First-principles data

* SnZnAsP (Cc): HSE06 calculated E_gap 1.14 eV
* Hf5N4 (I4/m): r²SCAN calculated E_gap 0.00 eV
* Mn5Co6Al (P-3m1): r²SCAN calculated E_gap 0.00 eV
* Cr5Si3 (I4/mcm), (100) surface: r²SCAN work function 3.82 eV
* Ta3NbC4 (Cmmm): r²SCAN average volume per atom 11.2 Å3/atom
* (310) W4Nb5 surface (I4/mmm): r²SCAN work function 3.76 eV
* Mo6Th2SrK2O24 (P-1), Ag(Sr) defect: the study of a defect (r²SCAN, against HSE06's band edges) formation energy of the defect with the Fermi level at mid-gap, under growth conditions that favour it 0.66 eV
* CsDySiS4 (P212121): HSE06 (remark: 4f levels left out) calculated E_gap 3.96 eV
* (110) Nb7Te6 surface (P-1): the study of adsorption in HSE06 (starting from r²SCAN's structures) hydrogen adsorption energy calculated with the HSE06 hybrid functional -0.24 eV
* (010) TaDyN2 surface (Pnma): r²SCAN work function 3.47 eV
* Na2NiO3 (C2/m), (130) surface, no spin: r²SCAN specific surface energy 1.01 J/m2
* ZrHfAs (Pnnm): r²SCAN formation energy from the elements -1.01 eV/atom
* CuMg2GaS4 (Pmn21): r²SCAN+rVV10 area-weighted mean surface energy from the Wulff construction 0.713 J/m2
* Sn2SrP2 (R-3m): HSE06 calculated E_gap 0.12 eV
* alpha-cadmium diphosphide: HSE06 calculated E_gap 2.11 eV [experiment: CdP2 (P43212): band gap = 2.02 eV (single crystal, 293 K)]
* (001) lithium calcium germanate surface (I-42m): HSE06, as a correction to r²SCAN electron affinity χ calculated with HSE06 -0.05 eV, ionisation energy (IE) of the most stable crystal face calculated with HSE06 6.16 eV
* (210) C15 Fe2Sc surface: r²SCAN work function 3.59 eV
* Sn3MgBr8 (R-3m): HSE06 calculated E_gap 2.81 eV
* Hf5BN4 (I4/m), isolated Cu solute atom: r²SCAN Cu solution enthalpy 2.30 eV, heat of solution of copper at its solubility limit 2.46 eV, ΔV per Cu atom 10.9 Å³, change in heat of solution ΔH_sol on going from the elemental reference to saturation 0.16 eV
* Mo4Cr5 (I4/mmm): r²SCAN formation energy from the elements 0.12 eV/atom
* MgInCrO4 (Imma): r²SCAN calculated density 5.23 g/cm³, E_hull (compound itself excluded from the hull) 65 meV atom⁻¹, cohesive energy (E_coh) 5.05 eV/atom
* KLiMgTe2 (P3m1): r²SCAN calculated density 3.42 g/cm³, E_hull (compound itself excluded from the hull) -17 meV atom⁻¹, cohesive energy (E_coh) 2.95 eV/atom
* (102) CdAuAg3 surface (P2_1/m): r²SCAN work function 4.45 eV
* scandium chromite (R3c): HSE06 calculated E_gap 4.62 eV
* Cd3Hf3O (Fd-3m): r²SCAN+rVV10 calculated density 11.92 g/cm³, E_hull (compound itself excluded from the hull) 128 meV atom⁻¹, cohesive energy (E_coh) 4.61 eV/atom, electronic density of states at the Fermi level N(EF) 0.46 per eV per atom
* InGeTe (R-3m): rev-vdW-DF2 calculated density 5.51 g/cm³, E_hull (compound itself excluded from the hull) 32 meV atom⁻¹, electronic density of states at the Fermi level N(EF) 0.03 per eV per atom
* (101) AlNiTa4 surface (P4/mcc), no spin: r²SCAN work function 4.30 eV
* CsYCdSe3 (Cmcm): r²SCAN+rVV10 calculated density 5.09 g/cm³, E_hull (compound itself excluded from the hull) -7 meV atom⁻¹, cohesive energy (E_coh) 4.04 eV/atom [experiment: density = 5.114 g/cm³ (orthorhombic, 153 K, calculated from X-ray cell)]
* Re3Se4Br (P2_1/c): r²SCAN+rVV10 shear modulus 18 GPa, modulus of elasticity in tension 44 GPa
* Sc4O5 (I4/m): r²SCAN+rVV10 crystal elongation from the Wulff construction 1, flatness of the Wulff construction 1.02, relative area of the most exposed facet family in the Wulff construction 43 %, area-weighted mean surface energy from the Wulff construction 1.406 J/m2, E_f of a 5 nm nanoparticle -3.410 eV/atom, sphericity of the Wulff shape 0.90
* W3Lu2Ba6O18 (R-3m): HSE06 formation energy from the elements -2.92 eV/atom
* K2PbO2 (P-1), (010) surface: r²SCAN+rVV10 specific surface energy 0.35 J/m2